First-principles data

## Cd₃S₂Se (112̄0) surface (#156), 4.3 Å film
HSE06 results
calculated Eg^dir: 2.975 eV

## GeSiP₂ (010) surface (#8), 3.5 Å film
PBEsol results
calculated Eg^dir: 0.994 eV

## KH (Fm-3m)
LDA (VWN) results
calculated Eg^dir: 3.060 eV

## lead tin selenide (Pb₅SnSe₆) (#12), (010) surface plane, 12.9 Å film
PBE+rVV10L results
calculated Eg^dir: 0.560 eV

## alpha-SnSe (Pnma), sheet, 4 layers
HSE06 results
calculated Eg^dir: 1.351 eV
experiment: bulk SnSe (orthorhombic layered Pmcn, Pnma): smallest direct gap 1.05 eV (300 K, polarised white-light reflection/transmission)

## GeSi₇ (010) surface (#35), 4.7 Å film, hydrogen-capped
HSE06@PBE results
calculated Eg^dir: 2.541 eV

## orthorhombic AgAlO₂
r2SCAN results
calculated Eg^dir: 1.460 eV

## copper oxide (Cu₂O) (#224)
HSE06 results
calculated Eg^dir: 2.124 eV
experiment: band gap 2.2 eV (0 K)

## diamond cubic Si (Fd-3m), (001) surface, 8.2 Å film, hydrogen-capped
HSE06@PBE results
calculated Eg^dir: 2.145 eV
experiment: bulk Si (Fd-3m): smallest direct gap 3.5 eV (single crystal, approximate)

## aluminum indium nitride (AlIn₅N₆) (#157)
HSE06@PBE results
calculated Eg^dir: 1.075 eV

## beta-MgCl₂, ultrathin sheet, 3 layers
PBE0@PBE results
calculated Eg^dir: 7.939 eV
experiment: bulk MgCl2 (R-3m): band gap 9.2 eV

## 3C-SiC (110) surface (#216), 10.8 Å film, hydrogen-capped
LDA results
calculated Eg^dir: 1.940 eV
experiment: bulk SiC (3C, F-43m): smallest direct gap 6.0 eV (298 K)

## SbGaSe₂Te (#160), ultrathin sheet, 1 layer
revPBE+D3(BJ) results
calculated Eg^dir: 0.956 eV

## BaCO₃ (001) surface (#62), 8.9 Å film
HSE06@PBE results
calculated Eg^dir: 4.894 eV

## wolframite InTaO₄ (010) surface (#13), 5.8 Å film
PBEsol results
calculated Eg^dir: 2.954 eV

## monoclinic InGaO₃ (100) surface (#12), 19.1 Å film
PBE results
calculated Eg^dir: 1.864 eV
experiment: bulk InGaO3 (β-Ga2O3 type, C2/m): band gap 3.3 eV (approximate)

## ScGeBiTe₄ (#160)
r²SCAN+rVV10 results
calculated Eg^dir: 0.941 eV

## GeSiO₄ (100) surface (#65), 6.1 Å film
PBE0@PBE results
calculated Eg^dir: 6.052 eV

## Ga₅P₂As₃ (100) surface (#44), 3.9 Å film
HSE06@PBE results
calculated Eg^dir: 2.400 eV
experiment: bulk GaAs0.6P0.4 (alloy, F-43m): band gap 1.91 eV (300 K)

## CuPt-ordered Ga₂PAs (112̄0) surface, 5.9 Å film
HSE06@PBE results
calculated Eg^dir: 1.208 eV
experiment: GaP0.5As0.5 (alloy, F-43m): smallest direct gap 2.04 eV (polycrystal, 1e+17 carriers per cm³, 300 K, electroreflectance)

## M'-YTaO₄ (#13)
LDA results
calculated Eg^dir: 4.324 eV
experiment: YTaO4 (C2/c): band gap 5.0 eV (transmittance)

## magnesium indium selenide (MgIn₂Se₄) (#166), ultrathin sheet, 1 layer
r²SCAN+rVV10 results
calculated Eg^dir: 1.184 eV

## Ge₂NPO (010) surface (#9), 6.2 Å film
HSE06@PBE results
calculated Eg^dir: 2.273 eV

## Ge₅SSeTe₃ (010) surface (#8), 4.1 Å film
HSE06 results
calculated Eg^dir: 1.549 eV